DFT results

* VIr₅ in P4/mmm: DFT (r2SCAN) ΔH_f -0.20 eV per atom
* Cu₅Al in F4̄3m: MACE-MPA-0 (machine-learned potential) incompressibility 115 GPa
* layered perovskite Rb₂MgF₄: DFT (r2SCAN) volume per atom 16.2 Å³ per atom
* wurtzite BeO in P6₃mc, at 2 GPa: PBEsol+D3 volume per atom 6.8 Å³ per atom [measured: BeO (P63mc) at ambient pressure: volume = 6.90 Å³/atom (diffraction)]
* Mg₆Se₅O in P31m: r2SCAN-L CBM effective mass 0.24 m_e
* hcp Ga in P63/mmc: AM05 ab-plane ρ × λ 5.215 10⁻¹⁶ Ω m², c-axis resistivity scaling figure of merit (ρ_0λ) 5.119 10⁻¹⁶ Ω m²
* Mg₂Ni₃In in R3̄m: DFT (PBEsol) elastic stiffness c33 200.9 GPa, elastic stiffness c44 52.17 GPa, ħω_p (directional average) 3.576 eV, in-plane Drude plasma frequency 3.097 eV, Drude plasma energy ħω_p along the c axis 4.379 eV, orientationally averaged ρλ figure of merit 15.19 10⁻¹⁶ Ω m²
* BaScAgSe₃ in Cmcm: DD-RSH-CAM calculated minimum vertical band gap 2.437 eV